{"formula": "FeNiSi", "sg": "P-62m", "xc": "r²SCAN", "calculated energy band gap [eV]": 0.00}
{"formula": "V₇S₈ (vanadium sulfide)", "sg": "P3̄m1, trigonal", "xc": "PBE", "density [g/cm^3]": 4.60, "formation energy with respect to competing phases [meV per atom]": 72, "cohesive energy (E_coh) [eV per atom]": 5.07, "total density of states (TDOS) at EF [per eV per atom]": 0.58, "lab value": "V7S8 (eliopoulosite, P3221): density = 4.545 g/cm³ (single crystal, natural, about 6% Ni, Fe, Co, Mo for V, X-ray density)"}
{"formula": "K₂PtP₂ (potassium platinum phosphide)", "sg": "Cmcm, orthorhombic", "xc": "r²SCAN", "formation energy with respect to competing phases [meV per atom]": 20}
{"formula": "TiCrAs (titanium chromium arsenide)", "sg": "P6̄2m, hexagonal", "xc": "r²SCAN+rVV10", "atomic volume [Å³ per atom]": 14.8}
{"formula": "KCuHfTe₃ (potassium copper hafnium telluride)", "sg": "P2₁/m, monoclinic", "xc": "r²SCAN", "heat of formation [eV per atom]": -0.92}
{"formula": "B14Se2S3", "sg": "Cm", "xc": "r²SCAN+rVV10", "heat of formation [eV per atom]": -0.24}
{"formula": "CaEu₂H₆ (calcium europium hydride)", "sg": "P6̄2m, hexagonal", "xc": "r²SCAN+rVV10", "density [g/cm^3]": 5.18, "formation energy with respect to competing phases [meV per atom]": 4, "cohesive energy (E_coh) [eV per atom]": 3.04}
{"formula": "ordered PtSn₀.₅Si₀.₅", "sg": "Pmmn, orthorhombic", "xc": "the RPA on formation and cohesion (on PBEsol's orbitals)", "remark": "from white Sn", "random-phase-approximation (RPA) formation energy [eV per atom]": -0.60}
{"formula": "LiEuCl₃ (lithium europium chloride)", "sg": "R3c, rhombohedral", "xc": "the Hubbard-I limit (on PBEsol, with multiplets scaled to measurement)", "f-ion valence in the Hubbard-I approximation": 2}
{"formula": "SeO2", "sg": "Ama2", "case": "no spin", "xc": "r²SCAN+rVV10", "density [g/cm^3]": 4.10, "cohesive energy (E_coh) [eV per atom]": 3.52, "lab value": "SeO2 (selenolite, tetragonal, P42/mbc): density = 4.161 g/cm³ (299 K, X-ray diffraction)"}
{"formula": "ordered Ba₀.₂₅Ca₀.₇₅Se", "sg": "P6̄m2, hexagonal", "xc": "HSE06", "calculated smallest direct band-gap energy Eg,dir [eV]": 2.89}
{"formula": "CsYW₂O₈ (cesium yttrium tungsten oxide)", "sg": "P3̄m1, trigonal", "xc": "HSE06", "magnetization M [μ_B/atom]": 0.00}